Formula & Space group & System & Method & Result & measured \\
\hline
gallium monosulfide (GaS) & No. 166 & - & DD-r²SCANH & computed widest gap near the Fermi level 2.868 eV; computed gap between filled and empty levels 2.868 eV & GaS (3-layer polytype, R-3m): band gap 2.55 eV (film, room-temperature photoluminescence) \\
Hf6BGe2 & P31m & W substituting for Hf (14-fold site), 1 in 18 & HSE06 & substitution energy 0.4 eV & - \\
AlRuU & No. 189 & - & PBEsol & lattice constant a 6.638 Å; lattice constant c 4.148 Å & a = 6.895 Å \\
AlInSc$_{2}$N$_{4}$ & No. 65 & - & PBEsol & computed widest gap near the Fermi level 0.851 eV; computed gap between filled and empty levels 0.851 eV & - \\
Sn$_{3}$Ge$_{8}$C$_{3}$ & No. 8 & - & HSE06 & density of states within about 0.4 eV of the Fermi level 0.079 states/eV per atom & - \\
Zn$_{3}$Hg$_{2}$Se$_{5}$ & No. 8 & Cd replacing Zn (site 1 of 3), 1 in 9 & HSE06 & computed widest gap near the Fermi level 0.714 eV; computed gap between filled and empty levels 0.714 eV & - \\
NbLa$_{2}$O$_{5}$ & No. 87 & F replacing O (next to 4 La), 1 in 20 & r2SCAN & computed widest gap near the Fermi level 1.135 eV; computed gap between filled and empty levels 0.000 eV & - \\
TaNbN & P21/m & (010) surface, 9.3 Å film & r2SCAN & work function 3.6 eV & - \\